{"formula": "monoclinic MgZnCdO3", "sg": "Cm", "xc": "DFT (r2SCAN)", "cell volume per atom [Å^3/atom]": 13.2}
{"formula": "monoclinic ordered Zr0.5Ti0.5S2", "sg": "P2_1/m", "xc": "DFT (PBEsol)", "cell volume per atom [Å^3/atom]": 18.3}
{"formula": "Ir4NiPd3Ge3Si5", "sg": "Pm", "xc": "DFT (PBEsol)", "cell volume per atom [Å^3/atom]": 14.5}
{"formula": "rhombohedral MoIr", "sg": "R-3m", "xc": "DFT (PBEsol)", "cell volume per atom [Å^3/atom]": 14.6, "lab value": "MoIr (Pmma): volume = 14.64 Å³/atom (diffraction)"}
{"formula": "ZnHgSSe", "sg": "P3m1", "xc": "DFT (PBE)", "cell volume per atom [Å^3/atom]": 25.2}
{"formula": "cubic Ag2O", "xc": "SevenNet-0 (machine-learned potential)", "cell volume per atom [Å^3/atom]": 18.9, "lab value": "volume = 17.50 Å³/atom (diffraction)"}
{"formula": "tetragonal Sr2TiSnO6", "sg": "I4/m", "xc": "DFT (PBE)", "cell volume per atom [Å^3/atom]": 13.0}
{"formula": "monoclinic CoIrPdNi5Si8", "sg": "Pm", "xc": "DFT (PBEsol)", "cell volume per atom [Å^3/atom]": 12.4}
{"formula": "monoclinic ordered In0.5Al0.375Ga0.125S0.375Se0.625", "sg": "Pm", "xc": "PET-OMAD-S+D3(BJ) (machine-learned potential)", "cell volume per atom [Å^3/atom]": 24.3}
{"formula": "TiVSi4", "sg": "Pm", "xc": "DFT (PBE)", "cell volume per atom [Å^3/atom]": 13.7}
{"formula": "cubic Ni2TiO4", "sg": "Fd-3m", "xc": "DFT (PBEsol)", "cell volume per atom [Å^3/atom]": 10.1}
{"formula": "Pt2GeSi", "sg": "Pmc21", "xc": "DFT (PBE)", "cell volume per atom [Å^3/atom]": 16.1}